DFT results

[DFT-r2SCAN] CsRb3Ir4Ta4O24 (P312): enthalpy of formation = -1.81 eV per atom
[DFT-r2SCAN] Os4BeB7 (P6_3mc), spin polarization neglected: cell volume per atom = 9.2 A^3/atom
[SCAN] CuGe3Si (P-3m1): enthalpy of formation = 0.04 eV per atom
[DFT-r2SCAN] ordered In0.5Ga1.5O3 (Cm): high-frequency dielectric constant = 3.88, lowest optical phonon frequency ω_opt(Γ) = 94 cm⁻¹, top of the phonon spectrum at Γ with the LO–TO correction applied = 811 cm⁻¹, lowest polar phonon frequency = 94 cm⁻¹, static birefringence Δn(0) = 1.17
[DFT-r2SCAN] CaNiBN (P4/nmm): cell volume per atom = 11.7 A^3/atom
[phonons alone in PBEsol, at 300 K, with spin-orbit coupling] TlBi2 (P6/mmm): resistivity due to phonon scattering at room temperature, calculated with spin-orbit interaction = 45.72 μΩ-cm, electronic mean free path ℓ at room temperature with spin–orbit interaction = 2.9 nm
[r²SCAN+U] CuBe4O5 (P4_2/mmc): minimum optical vibrational frequency = 85 cm⁻¹
[r²SCAN+rVV10] MgSi2As2Br2 (R-3m), temperature: 300: lattice thermal conductivity along the c axis at room temperature (BTE, r2SCAN) = 0.91 W/m·K
[DFT-r2SCAN] MoO2F2 (R32): D_calc = 3.25 g/cm³, decomposition energy (negative if stable) = 31 meV atom⁻¹, cohesive energy per atom = 5.01 eV per atom; vs lab value: MoO2F2 (phase not stated): density = 3.494 g/cm³ (298 K)
[r²SCAN+U] NiTi2O5 (C2/c): calculated lowest direct bandgap = 2.82 eV
[DFT-r2SCAN] Mg5Ga6O14 (C2/m): enthalpy of formation = -2.44 eV per atom
[DFT-r2SCAN] C54 TiSi2 (Fddd): cell volume per atom = 14.0 A^3/atom; vs lab value: volume = 14.14 Å³/atom (diffraction)
[DFT-r2SCAN] CuNi8F24 (P1): enthalpy of formation = -1.96 eV per atom
[DFT-r2SCAN] Y8Pt8O27 (Cm): Λ at κ_cum/κL = 0.5 (r2SCAN phonon BTE, 300 K) = 214.9 nm, relative weight of four-phonon processes in the scattering of heat-conducting phonons at room temperature (r2SCAN Boltzmann transport) = 3.6 %
[r²SCAN, with a whole hole] Ba2Hf2(O2)F10 (C2/m), element: O, hole: whole: first inflection point of the O K-edge with a full core hole = 531.6 eV, position of the lowest-energy peak in the oxygen K-edge X-ray absorption spectrum calculated with a full 1s core hole = 532.0 eV, σ_abs at the first O K-edge XAS peak (FCH) = 4.408 Mb, O K-edge XANES main peak position with a full core hole = 532.0 eV
[DFT-r2SCAN] TaSiN3 (C2/m): net magnetic moment μ = 0.00 μ_B/atom
[DFT-r2SCAN] NiPt2In6 (I4/mmm): cell volume per atom = 21.1 A^3/atom
[DFT-r2SCAN] Mg2ZnGa4 (I4/mmm), (110) surface: surface formation energy = 0.89 J/m2
[DFT-HSE06] Be2BO2(BO3) (Ima2): calculated electronic band gap = 7.18 eV
[G0W0@r²SCAN] MgGa5N6 (P31m): G0W0 band narrowing at the Fermi level (r2SCAN starting point) = -1 %, r2SCAN+G0W0 occupied QP bandwidth = 6.82 eV, G0W0 quasiparticle weight at the Fermi level (r2SCAN starting point) = 0.56
[r²SCAN+rVV10] HgBe3F6 (Cm), spin polarization neglected: enthalpy of formation = -3.11 eV per atom
[DFT-r2SCAN] DyTaN2 (Pnma), (111) surface: surface formation energy = 1.82 J/m2
[r²SCAN0] RbBa4(AsO4)3 (P63): calculated electronic band gap = 6.12 eV
[r²SCAN+U] KLaMn2O6 (Fm-3m): largest site-resolved magnetic moment = 2.49 μ_B, magnetic polarization J = 0.00 T, lowest energy among non-FM spin configurations, referenced to FM = -81 meV per magnetic atom